crystal & space group & system & theory & remark & result & measured \\
\hline
Ag$_2$CdP$_2$S$_6$ & No. 15 & - & r2SCAN+D3(BJ) & - & computed bandgap 2.29 eV & band gap 2.49 eV (298 K, diffuse reflectance) \\
Ca$_9$Sn$_3$O$_2$ & No. 164 & In at the Sn position (InSn) (site 2 of 2), 1 in 6 & mTASK & - & net spin magnetization integrated over the cell 1 Bohr magnetons; maximum atom-resolved spin moment 0.082 Bohr magnetons & - \\
Cu$_7$Zn$_2$Ga$_2$ & No. 44 & (010) surface, 5.4 Å film & DFT-LDA & - & E$_{vac}$ − E$_F$ 4.61 eV & - \\
TiTaWMo & F-43m & Cr substituting for Mo, 1 in 8 & r2SCAN+rVV10 & - & energy of substitution 0.30 eV & - \\
TiTaMoRh & F-43m & (110) surface, 4.4 Å film & HSEsol+SOC & - & computed bandgap 0.00 eV & - \\
Co2Cu3Al2 & C2/m & - & r²SCAN & - & calculated density 7.404 g/cm3; mean distance to the closest neighbouring atom 2.415 Å; average distance between Cu and its 12 nearest neighbours 2.578 Å & - \\
Mn$_4$FeNi$_3$Ge$_4$ & No. 44 & - & HSE & - & magnetization M 1.43 μB/atom & - \\
stannite Cu$_2$HgGeS$_4$ & No. 121 & Te at the Ge position (TeGe), 1 in 4 & HSE & - & energy of substitution 2.99 eV & - \\
Hf$_2$WSi$_3$C$_6$ & No. 156 & neutral antisite C on the Si sublattice (CSi) (site 2 of 3), 36-atom cell, from the pure elements & HSE & doubtful: it includes the strain energy of another functional's geometry & E$_f$ 5.21 eV & - \\
Ca$_3$Au$_2$Ga$_7$ & No. 12 & neutral antisite Ga on the Au sublattice (GaAu), 36-atom cell, from the pure elements & PET-OMat-S (machine-learned potential) & - & E$_f$ 0.74 eV & - \\
alpha-tin monoxide & - & two-dimensional crystal, 3 layers & r2SCAN+D3(BJ) & - & cleavage energy 0.50 J/m2 & - \\
Ti$_4$NbGa$_3$ & No. 140 & (101) surface, 9.0 Å film & GGA-PBEsol & - & DOS within ~0.2 eV of E$_F$ 1.157 states/eV per atom; spin polarization near the Fermi level -2.56 %; maximum atom-resolved spin moment 0.652 Bohr magnetons & - \\
Ca2Pd3Sn2 & R3m & - & DFT-LDA & - & DOS within ~0.4 eV of E$_F$ 0.531 states/eV per atom & - \\
RhCoAl$_2$ & No. 225 & Fe at the Co position (FeCo), 1 in 8 & HSE & - & energy of substitution 0.58 eV & - \\
MnNi3Te2Se2 & Cmm2 & - & MACE-MPA-0 (machine-learned potential) & - & volume per atom 21.1 Å³ per atom & - \\
InAl$_5$ & No. 123 & neutral Al-site vacancy (VAl) (site 3 of 3), 54-atom cell & GGA-PBEsol & doubtful & DOS within ~0.4 eV of E$_F$ 0.384 states/eV per atom & - \\
TaNi6Zn & P-6m2 & Au substituting for Zn, 1 in 6 & HSE & - & DOS within ~0.4 eV of E$_F$ 0.337 states/eV per atom & - \\
Cu$_2$CdSnSe$_2$Te$_2$ & No. 42 & Ag at the Cu position (AgCu), 1 in 8 & GGA-PBEsol & - & DOS within ~0.4 eV of E$_F$ 0.159 states/eV per atom & - \\
PdTeI & No. 131 & (001) surface, 11.2 Å film & HSE12 & - & computed minimum direct band gap 0.709 eV & - \\
Ni$_6$Co$_5$Al & No. 71 & - & r²SCAN & - & magnetization M 1.05 μB/atom & - \\
NbMoAs$_4$ & No. 10 & - & r²SCAN & - & volume per atom 17.6 Å³ per atom & - \\
AuCu2Zn & P4/mmm & Ga substituting for Zn, 1 in 8 & r²SCAN & - & lattice parameter a 3.809 Å; unit-cell parameter c 3.741 Å; average bond length at the dopant site (12 nearest neighbors) 2.679 Å; relative variation of the volume per atom 0.282 % & - \\
InGa$_2$N$_2$As & No. 44 & (100) surface, 6.9 Å film & HSE & doubtful & computed bandgap 0.30 eV & - \\
cubic perovskite BaNbO3 & Pm-3m & Si substituting for Nb, 1 in 7 & GGA-PBEsol & - & DOS within ~0.4 eV of E$_F$ 0.234 states/eV per atom & - \\
CuInCl$_4$ & No. 82 & - & DD-RSH-CAM & - & computed largest gap near E$_F$ 4.918 eV; computed ε(lowest unoccupied) − ε(highest occupied) 4.918 eV & - \\
RbEuS$_2$ & No. 166 & (11$\bar{2}$0) surface, 6.2 Å film & HSE & doubtful & computed bandgap 0.88 eV & - \\
La$_2$RuSi & No. 160 & neutral B interstitial defect (B$_{i}$), 28-atom cell & rev-vdW-DF2 & doubtful: the average over energy may be far from the value at the Fermi level itself, and can even change the other way & DOS within ~0.4 eV of E$_F$ 0.959 states/eV per atom & - \\
Ta$_4$Ti$_3$C$_7$ & No. 160 & - & vdW-DF2 & doubtful: it includes the strain energy of another functional's geometry & formation energy from the elements -0.72 eV per atom & - \\
CuIn$_2$PSe$_2$ & No. 119 & (100) surface, 6.2 Å film & HSE12 & - & computed bandgap 0.28 eV & - \\
Nb$_6$Mo & No. 12 & (100) surface, 15.3 Å film & HSE & doubtful: it includes the strain energy of another functional's geometry & specific surface energy 2.46 J/m2 & - \\
NbRuN & No. 129 & - & PET-OMat-S (machine-learned potential) & - & arithmetic mean of the Voigt and Reuss shear moduli 149.1 GPa; VRH Young's modulus 378.5 GPa; elastic modulus C$_{11}$ 458.0 GPa; elastic modulus C$_{12}$ 264.5 GPa; elastic modulus C$_{13}$ 150.5 GPa; elastic modulus C$_{33}$ 434.2 GPa & - \\
In8Al & I4/mmm & (100) surface, 20.3 Å film & r²SCAN & - & specific surface energy 0.41 J/m2 & - \\